First-principles data

DFT-r2SCAN predicts that a (001) slab of actinium magnesium silicide AcMgSi in I4/mmm, tetragonal has a surface energy σ of 0.52 J m⁻².
DFT-r2SCAN predicts that KLi5Nb6O12 in P31m has a net magnetic moment μ of 0.00 μ_B/atom.
When K3VMo3O13·2H2O (C2/m) is measured, the volume is 13.09 Å³/atom (293 K, diffraction). DFT-r2SCAN gives K3VMo3O13·2H2O in C2/m, monoclinic a cell volume per atom of 13.1 Å³/atom.
DFT-r2SCAN predicts that a (110) slab of thulium copper silicide Tm3Cu4Si4 in Immm, orthorhombic (remark: on (110), nearest to Si and Tm) has a dissociation barrier of adsorbed NH3 (r2SCAN) of 0.86 eV, a TS energy for NH3 bond scission calculated with the r2SCAN meta-GGA of -0.35 eV and a r2SCAN energy of NH3 fragments coadsorbed on neighboring sites of -1.34 eV.
an optimally tuned hybrid (PBE-based) predicts that the potassium beryllium oxide K2BeO2 in P21/c, monoclinic has an excess of the minimum direct energy gap over Eg as predicted by the optimally tuned hybrid of 0.16 eV, a tuned amount of Fock exchange in the short range of 31.6 % and a mean-square spread of the Wannier orbital chosen for optimal tuning of 1.72 Å².
DFT-r2SCAN gives YNi4Cd intermetallic in F-43m, cubic a cell volume per atom of 14.1 Å³/atom.
Experimentally, AlSb (F-43m) has a band gap of 1.68 eV (27 K). DFT-r2SCAN predicts that wurtzite aluminum antimonide in P63mc, hexagonal has a calculated bandgap of 1.40 eV.
r2SCAN+rVV10 gives the (100) surface of Ta2O3F4 in Cmcm a surface energy σ of 0.24 J m⁻².
DFT-r2SCAN predicts that the rubidium gadolinium oxide RbGdO2 in R-3m, rhombohedral has a max. atomic moment of 6.87 μ_B, a volume magnetization μ0M of 0.00 T and an energy of the lowest non-ferromagnetic order relative to the ferromagnetic state of -4 meV per magnetic atom.
r2SCAN gives GaAs grown in a hydrogen ambient (10^−1 bar, 500 °C, anion share 0.2) with Zn at a doping level of 10^19.5 cm⁻³ and given a post-growth anneal at 400 °C (remark: in holes, at the solubility limit) a log₁₀(doping limit/cm⁻³) of 19.62.
DFT-r2SCAN predicts that perovskite-type rubidium tantalate has an enthalpy of formation of -2.84 eV/atom.
r2SCAN+rVV10 gives ScIrBi intermetallic in Cmcm, orthorhombic a net magnetic moment μ of 0.00 μ_B/atom.